orthorhombic LiMnO2: calculated and measured properties

Volume. Calculations give 9.354 Å³/atom with PET-OMat-S+D3(BJ) (machine-learned potential), 9.1 Å³/atom with r²SCAN, 9.16 Å³/atom with PBE0, 9.16 Å³/atom with HSE06, 9.21 Å³/atom with r²SCAN+U, 9.42 Å³/atom with PBE, 9.08 Å³/atom with r²SCANh, 9.01 Å³/atom with r²SCAN+rVV10, 9.09 Å³/atom with r²SCAN+U+rVV10 and 8.971 Å³/atom with PBEsol. In the lab it is 9.17 Å³/atom (diffraction), 9.23 Å³/atom (diffraction), 9.24 Å³/atom (diffraction) and 9.26 Å³/atom (diffraction).

Néel temperature. Calculations give 221 K with r²SCAN linear response, Monte Carlo, 220 K with r²SCAN and 140 K with r²SCAN+U fit to orders, Monte Carlo. Experiment gives 261.5 K (by neutron diffraction, on a powder).

Formation energy. Calculations give -2.062 eV/atom with PBE0, -2.167 eV/atom with r²SCAN+U, -2.167 eV/atom with r²SCAN+U+rVV10, -1.862 eV/atom with PBE, -2.238 eV/atom with r²SCAN+rVV10, -2.196 eV/atom with r²SCAN, -2.047 eV/atom with HSE06 and -2.206 eV/atom with r²SCANh. In the lab it is -839.4 kJ/mol, or -2.175 eV/atom (formation enthalpy, powder, 300 K).